r²SCAN gives SrAu2O4 in I4_1/a a density of 9.21 g/cm³, an energy above competing phases of -220 meV/atom and a cohesive energy of 4.10 eV/atom.
r²SCAN predicts that the (10-1) surface of moganite (SiO2) in C2/c has an ionization energy of 7.58 eV. In experiments on SiO2 (amorphous), the ionisation energy is 9.4 eV.
PBE0 predicts that Li2BaGeS4 in I-42m has a calculated least direct gap of 3.96 eV and a density of 3.25 g/cm³. As measured, it has a band gap of 3.66 eV (powder) and a density of 3.303 g/cm³ (tetragonal, X-ray density).
r²SCAN predicts that Ti4GeN2 in Cmcm has a density of 5.63 g/cm³, an energy above competing phases of 46 meV/atom, a cohesive energy of 6.01 eV/atom and a states at Fermi level of 0.46 per eV per atom.